DFT results

We ran HSE on BaNiGa2 (space group Cmcm) and found that its calculated band gap is 0.00 eV.
We ran HSE on a CsCu5Se3(100) slab (space group Pmma) (slab thickness = 19.8 Å) and found that its calculated min. direct gap is 0.803 eV. In experiments on bulk CsCu5Se3 (Pmma), the band gap is 1.4 eV (optical absorption).
When a (0001) film of Co2AlGe2 (about 9 Å thick (on the ordered crystal's own axes), with Si for the outermost Ge) is calculated with rVV10, the WF is 5.00 eV.
When Zr7TaHg8 (space group I4/mmm) (middle pair) is calculated with r2SCAN+rVV10, the density of states within about 0.4 eV of the Fermi energy is 0.842 states/eV per atom.
We ran HSE on a CsHg2GaSe4(010) slab (space group I222) (slab thickness = 12.4 Å) and found that its mean nearest-neighbour (NN) spacing is 2.606 Å, its slab thickness between the outermost nuclei is 11.39 Å and its shortest interatomic distance is 2.426 Å.
We ran N12 on a (100) film of TiWCu (about 8 Å thick (on the ordered crystal's own axes), with Ag for the outermost Cu) and found that its magnetization M is 0.01 μB/atom.
We ran r²SCAN on neutral H in an interstitial position in InAl3PAs3 (space group P3m1) (cell size N_atoms = 48) and found that its largest displacement magnitude among host-lattice atoms is 0.485 Å.
We ran r2SCAN+SOC on a Ca2SnTe3(10-10) slab (space group P-3m1) (slab thickness = 11.6 Å) (remark: doubtful: it includes the strain energy of another functional's geometry) and found that its surface energy per unit area is 0.66 J/m^2.
When Mo substituting for Ti in ZrTiAs2 (space group P63mc) (1 in 8) is calculated with HISS, the density of states within about 0.4 eV of the Fermi energy is 0.322 states/eV per atom.
When a BaHfWN4(110) slab (space group P2_1/m) (slab thickness = 7.9 Å) is calculated with DFT-LDA, the ionization potential is 4.12 eV.
When an ordered Ta0.5Nb0.5W(110) slab (space group P4/mmm) (slab thickness = 9.1 Å) is calculated with GGA-PBEsol, the density of states within about 0.2 eV of the Fermi energy is 0.839 states/eV per atom.
When Ga incorporated on the Al sublattice (site 2 of 3) in InAl3B2As6 (space group P1) (site fraction 1/6) is calculated with GW (G0W0 from r2SCAN), the calculated largest gap near EF is 0.527 eV and the calculated ε(lowest unoccupied) − ε(highest occupied) is 0.527 eV.